| Compound | Symmetry | System | Method | Remark | Mean atomic volume [A^3/atom] | observed |
|---|---|---|---|---|---|---|
| Ni2ZrP2 | I4/mmm | -1% biaxial strain in the (100) plane | CHGNet 0.3.0 (machine-learned potential) | - | 13.1 | - |
| AuGeAs | R3m | - | DFT-r2SCAN | - | 24.2 | - |
| Ti2TaHfN4 | I4/mmm | - | DFT-r2SCAN | - | 10.4 | - |
| YLaSiSe | R3m | - | DFT-PBEsol | - | 26.0 | - |
| BeCd3S4 | I-42m | - | vdW-DF3-opt1 | - | 21.8 | - |
| C15 V2Ta | Fd-3m | - | DFT (LDA) | - | 14.3 | volume = 15.29 Å³/atom (diffraction) |
| NiAs-type VS | - | - | DFT-PBEsol | - | 12.8 | volume = 14.21 Å³/atom (diffraction) |
| ZrSe2 | R3m | - | DFT (LDA) | - | 23.5 | - |
| La3GeSe2 | C2/m | - | DFT-HSE06 | - | 29.2 | - |
| Ga3InTe2Se2 | R3m | -0.5% biaxial strain in the (0001) plane | HSE06+D3(BJ) | - | 26.9 | - |
| MgLaAg2Zn2 | P-3m1 | - | DFT-HSE06 | - | 21.4 | - |
| Al4CuAg | R-3m | - | PET-MAD-S 1.6 (machine-learned potential) | - | 17.3 | - |
| Pd5Ti3 | P4/mmm | -1.6% biaxial strain in the (110) plane | MEAM (force field) | - | 14.9 | - |
| ordered In0.8Ga0.2As | I-4 | - | DFT-HSE06 | - | 27.2 | - |
| Co3KCs2Se6 | C2/m | -1.2% biaxial strain in the (100) plane | DFT-PBEsol | - | 21.8 | - |
| Te | P3121 | - | DFT-PBEsol | doubtful: it relaxed to a cell whose proportions differ from the given one's by over 8% | 32.1 | volume = 33.77 Å³/atom (diffraction) |
| ZnAlLa2 | Cmmm | - | DFT-PBEsol | - | 25.7 | - |
| CaCu2GeTe4 | I-42m | -2.4% biaxial strain in the (100) plane | PBEsol+D3 | - | 28.3 | - |
| CuTeF6 | Fm-3m | - | SevenNet-0 (machine-learned potential) | - | 17.3 | - |
| TiNb3 | P4/nmm | - | DFT-HSE06 | - | 17.6 | - |
| IrSnTe4 | C2/m | +3% uniaxial strain along [001] | DFT-r2SCAN | - | 28.9 | - |
| LaPo | Fm-3m | - | DFT-PBEsol | doubtful | 35.0 | - |
| Bi2RbNaS4 | C2 | - | PET-OMAD-S (machine-learned potential) | - | 28.0 | - |
| HgS | C2 | - | DFT (LDA) | - | 22.0 | HgS (F-43m): volume = 25.05 Å³/atom (diffraction) |